[DFT (r2SCAN)] Mg3ZnHg2O6 (magnesium zinc mercury oxide) [#6]: mean atomic volume = 11.8 A^3/atom
[DFT (r2SCAN)] chalcopyrite magnesium silicon phosphide [#122], uniaxially strained by -0.75% along [001]: mean atomic volume = 20.7 A^3/atom [experiment: unstrained MgSiP2 (I-42d): volume = 20.65 Å³/atom (diffraction)]
[PET-OMat-S (machine-learned potential)] MgZnO2 [R3m]: mean atomic volume = 12.3 A^3/atom
[BLYP] ZrAu2 intermetallic [#139]: mean atomic volume = 20.3 A^3/atom
[BLYP+U] K2CaGeO4 [#82] (remark: doubtful: it relaxed to a cell whose proportions differ from the given one's by over 8%): mean atomic volume = 19.1 A^3/atom
[DFT (r2SCAN)] HgZn2S3 (mercury zinc sulfide) [#186]: mean atomic volume = 21.5 A^3/atom
[HISS] CsMgSbBr6 [#149]: mean atomic volume = 39.7 A^3/atom
[B3LYP] NbAs [I41md]: mean atomic volume = 18.0 A^3/atom [experiment: volume = 17.39 Å³/atom (diffraction)]
[DFT (LDA)] Rh3P3I5Br [#157]: mean atomic volume = 24.0 A^3/atom
[TM] Mg2NH [#166]: mean atomic volume = 12.8 A^3/atom
[DFT (r2SCAN)] zinc-blende boron arsenide, uniaxially strained by +2% along [001]: mean atomic volume = 13.9 A^3/atom [experiment: unstrained BAs (F-43m): volume = 13.63 Å³/atom (diffraction)]
[LAK] MgYNS [#123]: mean atomic volume = 16.7 A^3/atom
[PET-MAD-S 1.6 (machine-learned potential)] ZrTa2Ru3 intermetallic [#123]: mean atomic volume = 16.5 A^3/atom
[HSEsol] omega-phase titanium, uniaxially strained by -1.5% along [0001]: mean atomic volume = 16.3 A^3/atom [experiment: unstrained Ti (P63/mmc): volume = 17.66 Å³/atom (diffraction)]
[r2SCAN-L] VMo intermetallic [#227]: mean atomic volume = 14.6 A^3/atom
[DFT-PBEsol] barium trisulfide [#113]: mean atomic volume = 23.6 A^3/atom [experiment: BaS3 (P21212): volume = 24.16 Å³/atom (diffraction)]
[DFT-PBEsol] In3As2Sb [#156]: mean atomic volume = 30.3 A^3/atom
[DFT (r2SCAN)] copper gallium disulfide [#194]: mean atomic volume = 19.2 A^3/atom [experiment: CuGaS2 (I-42d): volume = 18.72 Å³/atom (diffraction)]
[DFT-PBEsol] GaAl4P5 [I-4m2]: mean atomic volume = 20.4 A^3/atom
[DFT (r2SCAN)] Au2GeSTe2 [#156]: mean atomic volume = 22.4 A^3/atom
[HISS] AlB (aluminum boride) [#160]: mean atomic volume = 11.0 A^3/atom
[PET-OMAD-S (machine-learned potential)] NaInSi (sodium indium silicide) [#129]: mean atomic volume = 24.4 A^3/atom
[DFT (r2SCAN)] Ta5W [P4/mmm]: mean atomic volume = 17.6 A^3/atom
[DFT-PBEsol] Hg4Se2STe [#38]: mean atomic volume = 29.3 A^3/atom